ZrPdGe2Si2 (C2) by DFT (PBE) → computed band gap 0.00 eV
MgZnSe2 (R3m), ε_[0001] = +3%, uniaxial by DFT (PBE) → computed band gap 1.46 eV
RuPt2 (Immm) by DFT (r2SCAN) (remark: doubtful: it includes the strain energy of another functional's geometry) → formation energy per atom 0.04 eV per atom
VCrBr6, 2D slab, using the VCrCl6 cell parameters by hybrid DFT (HSE06) (remark: doubtful: this k-mesh is coarse for a metal) → WF 6.07 eV
AgCu3Al (R3m) by DFT (PBE) → D(E) averaged from about 0.2 eV below to about 0.2 eV above EF 0.304 states/eV per atom, isotropically averaged Drude plasma energy 7.099 eV, in-plane Drude plasma frequency 7.136 eV, Drude plasma energy ħω_p along the c axis 7.026 eV, mean ρ0 × λ over crystal directions 9.743 10⁻¹⁶ Ω m², ρ0λ within the basal plane 9.164 10⁻¹⁶ Ω m²
In6P5Sb (Cm) by DFT (PBEsol) → shortest P–neighbor distance in the first coordination shell 2.538 Å, distance from P to its farthest first-shell neighbor 2.596 Å
CaF2 (Fm-3m), +1% uniaxial strain along [001], other dimensions held by DFT (PBE) → strain energy Es 0.354 meV atom⁻¹, uniaxial stress (tension positive) 1.507 GPa
Sr3NBi (Pm-3m) by PBEsol+D3(BJ) (remark: doubtful: the gap is so narrow that the bands may be crossed or inverted) → computed Eg (direct) 0.077 eV [expt.: band gap = 0.89 eV (powder, diffuse reflectance)]
GeSb (P4/mmm) by DFT (LDA) → mean atomic volume 24.0 Å3/atom
Ca2CdGeO5 (Pmm2), +3% shear strain between [100] and [001] by DFT (LDA) → strain energy Es 0.317 meV atom⁻¹, shear stress component 0.185 GPa
Ag3Cu3Sn2 (Amm2), -2% biaxial strain parallel to (010) by DFT (PBE) → mean atomic volume 17.1 Å3/atom
LiCo6In3Sb3 (P-6m2) by SevenNet-0 (machine-learned potential) → mean atomic volume 16.0 Å3/atom